We ran WC on a MnVO₄(100) slab [Pmn2₁] (d_slab = 7.2 Å) and found that its WF is 5.52 eV. When neutral V_Pb in Pb₂SSe [R-3m] (supercell of 28 atoms) is calculated with DFT (PBEsol), the calculated max. energy gap near E_F is 0.454 eV and the calculated E_gap (HOMO-LUMO) is 0.000 eV. In experiments on undoped PbS0.5Se0.5 (alloy, Fm-3m), the band gap is 0.33 eV (300 K). When Ru₃Co₄ [C2/m] is calculated with DFT-LDA, the closest atom–atom distance is 2.428 Å. When Cu₃Sn [P6₃/mmc] is calculated with PBE+D3, the DOS near E_F (about ±0.2 eV) is 0.262 states/eV per atom. When Mg_V in a sheet of VCl₃ (Mg doping level: 12.5%) is calculated with DFT (PBEsol), the thickness t measured between outermost atomic centres is 2.765 Å, the avg. dopant–NN distance (6 neighbors) is 2.469 Å and the change in the in-plane area per atom is 4.538 %. When S_As (3-fold site) in a sheet of As₂Te₃ (S doping level: 12.5%) is calculated with optB86b-vdW (remark: doubtful), the WF is 4.66 eV. When neutral V_Al (site 3 of 3) in TiAl₃O₆ [R3] (supercell of 40 atoms) is calculated with DFT (PBEsol), the average nearest-neighbor outward relaxation at the defect site is 0.158 Å and the maximum host-atom displacement is 0.254 Å. When a TiGeSi(001) slab [C2/c] (d_slab = 10.7 Å) is calculated with r2SCAN meta-GGA (remark: doubtful: it includes the strain energy of another functional's geometry), the surface energy γ is 1.75 J m-2. When SrLi₄CTe [R3m] is calculated with DFT (PBEsol) (remark: doubtful: it includes the strain energy of another functional's geometry), the enthalpy of formation is -0.19 eV atom⁻¹. We ran DFT (PBEsol) on a Ti₂CuAl(110) slab [Pmmm] (d_slab = 4.6 Å) (remark: doubtful: the cells may differ in a second way, such as a distortion that only some of them made, so their differences needn't come from the stated change) and found that its WF is 4.61 eV. When Sc₂AlInN₄ [Pmm2] is calculated with DFT-LDA, the volume per atom is 10.6 Å^3/atom. We ran r²SCAN+D3(BJ) on a 2D slab of Bi₂Sb₂SeTe₅ [Pm] (3L) (remark: doubtful) and found that its ionisation energy is 5.15 eV. When CdTeMoO₆ [P-42₁m] is calculated with r²SCAN+rVV10, the calculated direct band gap is 3.531 eV. Experiment gives it a band gap of 3.59 eV (tetragonal). When the (110) surface of zircon (ZrSiO₄) (d_slab = 7.0 Å) is calculated with DFT-LDA, the ionisation energy is 8.07 eV. When SnSi₅C₆ [P3m1] is calculated with DFT (PBEsol), the cell length a is 3.158 Å and the lattice constant c is 15.57 Å. We ran DFT (PBE) on neutral V_Ge (site 2 of 3) in Si₃Ge₃N₈ [Pm] (supercell of 28 atoms) and found that its average nearest-neighbor outward relaxation at the defect site is 0.023 Å and its maximum host-atom displacement is 0.215 Å. We ran BLYP on the (10-10) surface of CoAg [R-3m] (6.2 Å film) and found that its WF is 4.15 eV. When a sheet of Al2TeSe [R3m] (2 layers) is calculated with PBE+D3(BJ) (remark: doubtful), the ionisation energy is 5.08 eV. We ran r2SCAN meta-GGA on neutral Liᵢ in La₂ReO₅ [P4/n] (supercell of 32 atoms) and found that its net μ_spin per cell is 0.967 μB and its maximum local spin moment is 0.402 μB. We ran PBE+D3(BJ) on C_N (site 4 of 4) in α-Si₃N₄ (1 in every 16 substituted) and found that its net μ_spin per cell is 1 μB and its maximum local spin moment is 0.231 μB. When BaSr2Zr2SnO9 [Cmmm] is calculated with B3LYP, the calculated band gap is 5.73 eV. When InGaSe2 [P63mc] is calculated with SevenNet-l3i5+D3(BJ) (machine-learned potential), the lowest zone-centre optic mode frequency (negative when imaginary) is 16.96 cm^-1. When VTaC₂ [P4/mmm] is calculated with PET-OMat-S (machine-learned potential), the Hill shear modulus is 190.3 GPa, the Hill Young's modulus E_H is 471.1 GPa, the second-order elastic constant C11 is 551.3 GPa, the second-order elastic constant C12 is 208.9 GPa, the second-order elastic constant C13 is 136.1 GPa and the second-order elastic constant C33 is 630.3 GPa. When Cu_Cd in chalcopyrite CdSiAs₂ [I-42d] (1 in every 8 substituted) is calculated with DFT (PBE), the substitutional energy is 0.84 eV. When the (10-10) surface of silver subfluoride (Ag₂F) (d_slab = 10.2 Å) is calculated with DFT (PBE), the surface energy γ is 0.63 J m-2. We ran PBE+D3(BJ) on Sb_Se in TiMoSe₂Te₂ [P-6m2] (-0.8% biaxial strain in the (0001) plane (indexed on the ordered cell), 1 in 8) and found that its cell length a is 3.381 Å, its lattice constant c is 13.35 Å, its avg. dopant–NN distance (3 neighbors) is 2.739 Å and its relative variation of the volume per atom is -0.095 %. We ran DFT-LDA on WMoC₂ [P-3m1] and found that its cell length a is 2.882 Å and its lattice constant c is 5.682 Å. We ran DFT (PBEsol) on Mn_Cu in Cu₂O [Pn-3m] (1 in every 16 substituted) and found that its substitutional energy is 0.15 eV. We ran PET-MAD-S 1.6 (machine-learned potential) on Ta₈N₅ [P4/mmm] and found that its enthalpy of formation is -0.99 eV atom⁻¹. When FeCoMn2 [F-43m] is calculated with DFT (PBE), the DOS near E_F (about ±0.2 eV) is 1.022 states/eV per atom, the mean carrier speed at the Fermi energy is 1.838 10⁵ m/s, the spin polarization near E_F is 66.55 % and the maximum local spin moment is 2.583 μB. We ran DFT (PBEsol) on Ta2Si [I4/mcm] and found that its enthalpy of formation is -0.60 eV atom⁻¹. Measurements on Ta2Si (I4/mcm) find a formation enthalpy of -30.7 kcal/mol (298 K). When Rb substituting for Cs in Cs2CuF6 [Fm-3m] (12.5% Rb) is calculated with DFT-LDA (remark: doubtful: the average over energy may be far from the value at the Fermi level itself, and can even change the other way), the DOS near E_F (about ±0.4 eV) is 0.490 states/eV per atom.